First-principles data

| crystal | symmetry | system | theory | remark | computed direct gap E_g,dir [eV] | measured |
|---|---|---|---|---|---|---|
| Mg₂CuInS₄ | I4̄2m | (100)-oriented surface, 5.6 Å thick layer | HSE06 | - | 2.418 | - |
| LaYO₃ | P6/mmm | (101̄1)-oriented surface, 8.1 Å thick layer | r2SCAN | - | 2.885 | - |
| BaSe₂O₅ | C2/c | - | HSE06+D3 | - | 4.634 | - |
| ordered Ba₀.₅Sr₀.₅Te | P4/mmm | (110)-oriented surface, 13.6 Å thick layer | HSE06 | - | 2.473 | - |
| Cs₂TlCl₅ | I4mm | (100)-oriented surface, 7.7 Å thick layer | HSE06 | - | 3.833 | - |
| InAl₂P₃ | Cc | (010)-oriented surface, 11.9 Å thick layer | HISS | - | 2.675 | - |
| BaMoO₄ | P2₁/m | (001)-oriented surface, 22.4 Å thick layer | PBEsol | - | 3.982 | BaMoO4 (I41/a): optical gap 4.43 eV (at an unstated temperature, by optical absorption, on a single crystal) |
| CdZn4O5 | I-4 | (100) surface, 3.7 Å film | optPBE-vdW | - | 1.324 | - |
| Tl₂HgSnTe₄ | I4̄2m | (100)-oriented surface, 16.8 Å thick layer | HSE06 | - | 1.310 | - |
| Al₂GaP₂As | Imm2 | (010)-oriented surface, 5.9 Å thick layer | HSE06@PBE | - | 1.288 | - |
| hexagonal La₂O₃ | - | (101̄1)-oriented surface, 8.9 Å thick layer | r2SCAN | - | 1.688 | La2O3 (C-form, Ia-3): optical gap 5.6 eV (film, onset of strong absorption, UV absorption edge) |
| SnS₂ | R3̄m | - | PBEsol+D3(BJ) | - | 1.677 | SnS2 (CdI2 type (C6), P-3m1): smallest direct gap 2.88 eV (direct transition, optical absorption) |
| ZrSnTe₄ | Cmc2₁ | 2D form, 2 layers thick | HSE06+D3(BJ) | - | 1.000 | - |
| In₄GaP₄As | Imm2 | - | PBEsol | - | 0.424 | - |
| TiCl₂ | C2/m | 2D form, 2 layers thick | HSEsol | - | 0.995 | - |
| SrCo₄Ge₆ | I4̄2m | (001)-oriented surface, 8.5 Å thick layer | r2SCAN | doubtful: the gap is so narrow that the bands may be crossed or inverted | 0.182 | - |